Calculated properties

Compound  Space group  System  Functional  Remark  Result  measured
cubic NbFe2Al  Fm-3m, cubic  on the lattice of VFe2Al  DFT-PBE  -  largest spin moment on one atom 0.000 μB  -
GeSi3O8  P2/m  -  HSE06@PBE  -  computed band gap 5.51 eV  -
monoclinic TlAg3Se2  C2/m, monoclinic  -1.6% biaxial strain in the (001) plane  HSE06@PBE  -  computed smallest direct gap 1.176 eV  -
GeS (germanium monosulfide)  -  nanosheet  DFT-PBEsol  -  computed band gap 1.66 eV  -
hexagonal Li2Co3NbO8  P6_3mc, hexagonal  -  DFT (r2SCAN)  -  magnetic moment 0.00 μB/atom  -
Pt  Fm-3m  -  DFT-PBEsol  -  density 21.63 g/cm³; mean distance to the nearest neighbour 2.767 Å; lattice constant a 3.913 Å; mean distance from the Pt site to its 12 nearest neighbours 2.767 Å  density 21.4 g/cm³ (at STP), a = 3.924 Å (fcc)
orthorhombic CaHf2O5  Cmcm, orthorhombic  +1.5% biaxial strain in the (001) plane, other dimensions held  DFT (LDA)  -  energy relative to the unstrained cell 7.346 meV/atom; mean in-plane stress, positive in tension 5.824 GPa  -
CaPbZr2O6  Pmm2  -  MACE-MPA-0 (machine-learned potential)  -  lowest optical phonon at the zone centre (negative if imaginary) 36.27 cm⁻¹  -
trigonal GaAl2N3  P3m1, trigonal  +1% biaxial strain in the (0001) plane  DFT-PBEsol  -  hole mass (harmonic mean over directions) 0.743 m_e; energy relative to the unstrained cell 2.836 meV/atom; mean in-plane stress, positive in tension 4.300 GPa  -
B1 yttrium antimonide  -  -  DFT-PBEsol  without LO-TO splitting  highest zone-center phonon 169 cm-1  -
NaSbO3  R3c  -  DFT (LDA)  doubtful  mean distance to the nearest neighbour 2.024 Å; lattice constant c 13.24 Å; mean distance from the Sb site to its 6 nearest neighbours 1.974 Å  -
tetragonal Rb2MgZnF6  P4/mmm, tetragonal  -0.75% biaxial strain in the (001) plane  DFT-PBEsol  -  energy relative to the unstrained cell 0.841 meV/atom  -
monoclinic TaVO5  P2/m, monoclinic  at 5 GPa  PET-OMat-S (machine-learned potential)  -  volume 12.4 Å³/atom  TaVO5 (Pnma) at ambient pressure: volume 16.19 Å³/atom (diffraction)
trigonal PbSiN2  P3m1, trigonal  -1% biaxial strain in the (0001) plane  PBE+D3(BJ)  -  hole mass (harmonic mean over directions) 0.415 m_e; energy relative to the unstrained cell 3.440 meV/atom; mean in-plane stress, positive in tension -3.619 GPa  -
CdI2-type hafnium diselenide  -  -0.8% uniaxial strain along [11-20]  PET-MAD-S 1.6+D3(BJ) (machine-learned potential)  without LO-TO splitting  highest zone-center phonon 233 cm-1  -
CaCO3  Pnma  +1.6% biaxial strain in the (001) plane, other dimensions held  DFT (r2SCAN)  -  electron effective mass 1.35 m_e  -
tetragonal Pb2HfTiO6  P4mm, tetragonal  -  DFT-PBE  doubtful  electron effective mass 0.94 m_e  -
hcp iron  -  +1.5% biaxial strain in the (0001) plane  PET-MAD-S 1.6 (machine-learned potential)  -  lowest optical phonon at the zone centre (negative if imaginary) 243.3 cm⁻¹  -
monoclinic Y3Sc4N7  C2/m, monoclinic  -3.6% biaxial strain in the (001) plane, other dimensions held  PET-OMat-S+D3(BJ) (machine-learned potential)  -  energy relative to the unstrained cell 51.33 meV/atom; mean in-plane stress, positive in tension -19.87 GPa  -
monoclinic WMo7  P2/m, monoclinic  +0.8% biaxial strain in the (100) plane  DFT-PBE  -  volume 16.0 Å³/atom  -
hexagonal WMo3C4  P6_3/mmc, hexagonal  +1.2% biaxial strain in the (0001) plane  DFT-PBEsol  -  density of states within about 0.4 eV of the Fermi level 0.351 states/eV per atom; energy relative to the unstrained cell 6.157 meV/atom; mean in-plane stress, positive in tension 7.887 GPa  -
monoclinic Ga3PAsSb  Cm, monoclinic  -  PET-OMat-S+D3(BJ) (machine-learned potential)  -  bulk modulus 63 GPa  -
tetragonal Sr2SnTiO6  P4/mmm, tetragonal  on the lattice of Ba2SnTiO6  mBJ  -  computed smallest direct gap 3.228 eV  -
Si5GeN8  Pm  -  HSE06@PBE  -  computed smallest direct gap 5.682 eV  -
B20 manganese monosilicide  P2_13, cubic  -  rev-vdW-DF2  -  density of states within about 0.2 eV of the Fermi level 0.693 states/eV per atom; spin polarisation near the Fermi level -39.60 %; largest spin moment on one atom 0.966 μB  ordered moment 0.4 μB (B20, for Mn, approximate, helical ordered state)
rhombohedral In4AlAs5  R3m, rhombohedral  -  PET-OMAD-S+D3(BJ) (machine-learned potential)  -  formation energy -0.16 eV/atom  -
tetragonal MnFe3Pd4  I4/mmm, tetragonal  -  PET-OMat-S (machine-learned potential)  -  shear modulus (Hill average) 60.46 GPa; Young's modulus (Hill average) 159.8 GPa; elastic constant C11 238.5 GPa; elastic constant C12 64.01 GPa; elastic constant C13 131.7 GPa; elastic constant C33 221.3 GPa  -
wurtzite InP  P63mc  -  PET-OMAD-S (machine-learned potential)  without LO-TO splitting  highest zone-center phonon 320 cm-1  InP (zinc blende (B3), F-43m): highest zone-centre phonon 306.9 cm⁻¹ (confocal micro-Raman)
monoclinic MnSb2S4  -  +1.5% biaxial strain in the (001) plane  rev-vdW-DF2  -  volume 23.0 Å³/atom  unstrained MnSb2S4 (Pnma): volume 22.45 Å³/atom (diffraction)
rhombohedral MoNiSi4  R-3m, rhombohedral  at 2 GPa  DFT-PBEsol  -  lattice constant a 3.681 Å; lattice constant c 21.65 Å; density 5.235 g/cm³; mean distance to the nearest neighbour 2.331 Å; mean distance from the Mo site to its 8 nearest neighbours 2.549 Å  -
Ti2VCu3  P3m1  -  WC  -  density of states within about 0.2 eV of the Fermi level 0.879 states/eV per atom  -
tetragonal Sr2HfTiO6  P4/m, tetragonal  -  DFT (r2SCAN)  -  hole mass (harmonic mean over directions) 1.251 m_e  -